First-principles data

Co₄ZnSi₃ (space group #146) was studied in OFR2, where its total magnetic moment per atom equals 0.26 μ_B/atom.

Experiment gives AgCN (R3m) a refractive index of 1.93 (at 589 nm, along c). AgCN (silver(I) cyanide) (space group #183) was studied in MGGAC, where its strong-absorption edge at α = 10 × 10⁴ cm⁻¹ equals 3.330 eV, its reflectivity R(λ = 589 nm) equals 11.13 %, its RI at 589 nm equals 2.001, its optical constant k at λ = 589 nm equals 0.000, its RI at 193 nm equals 1.688 and its optical constant k at λ = 193 nm equals 0.498.